First-principles data

EAM (force field) gives CuAl (R-3m) (remark: doubtful: it relaxed to a cell whose proportions differ from the given one's by over 8%) a volume per atom of 14 Å3/atom. In the lab, CuAl (C2/m) shows a volume of 14.03 Å³/atom (diffraction).

PET-OMAD-S (machine-learned potential) predicts that HfNi2Si2 (I4/mmm) has a bulk elastic modulus of 176 GPa.

HSE06@PBE predicts that GaAlN2 (R3m) has a computed VBM–CBM gap of 4.0 eV.

PET-OMAD-S (machine-learned potential) gives GaAl2N3 (I-4m2) (remark: without LO-TO splitting) a top zone-centre optical mode of 759 cm⁻¹.

DFT (PBE) gives TlV2S2 (I4/mmm) (same cell size and shape as Ni2TlS2) an electronic density of states near the Fermi level (within about 0.2 eV) of 0.558 states/eV per atom.

DFT (PBEsol) gives layered lithium niobite (ε_biax = -1.5% in the (0001) plane) (remark: without LO-TO splitting) a top zone-centre optical mode of 724 cm⁻¹.

HSE06@PBE predicts that CaCS3 (R-3c) has a computed minimum direct energy gap of 2.669 eV.

DFT (PBEsol) gives AlNi2Zr (Fm-3m) a density of 7.042 g/cc, a ⟨dNN⟩ of 2.623 Å, an a-axis lattice constant of 6.057 Å and an average nearest-neighbor distance at the 8-coordinate Ni site of 2.623 Å. In experiments on it, a = 6.12 Å.